{"compound": "HfTe4", "space_group": "P4/mcc, tetragonal", "method": "r2SCAN+rVV10", "bulk modulus [GPa]": 32}
{"compound": "Sr8RhZr7O24", "space_group": "P-1", "system": "(1-10) surface", "method": "r2SCAN meta-GGA", "surface energy [J/m2]": 1.36}
{"compound": "CoGa5Hf", "space_group": "P4/mmm, tetragonal", "method": "r2SCAN meta-GGA", "magnetic moment [μB/atom]": 0.00}
{"compound": "SrNb2O4", "space_group": "Pbcm", "method": "r2SCAN meta-GGA", "shear modulus [GPa]": 80, "Young's modulus [GPa]": 207}
{"compound": "CrGaO3", "space_group": "R-3, rhombohedral", "system": "(0001) surface plane", "method": "r2SCAN meta-GGA", "surface energy [J/m2]": 1.19}
{"compound": "GeNbSc", "space_group": "I4/mmm, tetragonal", "system": "(0 0 1) surface plane", "method": "r2SCAN meta-GGA", "remark": "on (001), next to Ge and Sc", "barrier to splitting gaseous H2 in r2SCAN [eV]": 0.645, "barrier to splitting adsorbed H2 in r2SCAN [eV]": 0.83, "transition-state energy for splitting H2 in r2SCAN [eV]": 0.65}
{"compound": "Ga2O6Sr3", "space_group": "I4/mmm, tetragonal", "method": "evGW0 from r2SCAN", "least direct gap by evGW0 [eV]": 4.40}
{"compound": "quadruple perovskite calcium copper ruthenate", "method": "DFT (PBEsol)", "volume [Å³/atom]": 10.0, "measured": "volume = 10.25 Å³/atom (diffraction)"}
{"compound": "AsCdPSi", "space_group": "I212121, orthorhombic", "method": "G₀W₀@r2SCAN", "computed band gap by G0W0 [eV]": 1.96}
{"compound": "Fe7InN2", "space_group": "Fm-3m, cubic", "system": "F_i center", "method": "r2SCAN meta-GGA", "volume that one added F atom takes up [Å³]": 10.7, "change of the cell's net moment with one F atom added [μB]": 1.98}
{"compound": "Ba5Ta4O15", "space_group": "P-3m1", "system": "(0001) surface", "method": "r2SCAN meta-GGA", "ionization potential [eV]": 4.97}
{"compound": "P3YZn3", "space_group": "P63/mmc, hexagonal", "method": "r2SCAN meta-GGA", "density [g/cm³]": 4.64, "energy above competing phases [meV/atom]": -17, "cohesive energy [eV/atom]": 3.42}
{"compound": "Y2Hf2N3", "space_group": "C2/m", "method": "DFT (PBEsol)", "density [g/cm³]": 9.24, "energy above competing phases [meV/atom]": 22, "states at Fermi level [per eV per atom]": 0.33}
{"compound": "Ag2SiO3", "space_group": "P212121", "system": "start: HSE06", "method": "G₀W₀@HSE06 (with r2SCAN's spin-orbit coupling added)", "least direct gap by G0W0 from HSE06 with spin-orbit coupling [eV]": 2.83, "excess of the least direct gap over the band gap by G0W0 from HSE06 with spin-orbit coupling [eV]": 0.00}
{"compound": "BeO32Pb7Ti12", "space_group": "Cm, monoclinic", "method": "HSE06+D3", "computed band gap [eV]": 2.89}
{"compound": "full-Heusler Co2MnSi", "system": "(1 1 0) surface plane", "method": "r2SCAN meta-GGA", "work function [eV]": 4.71}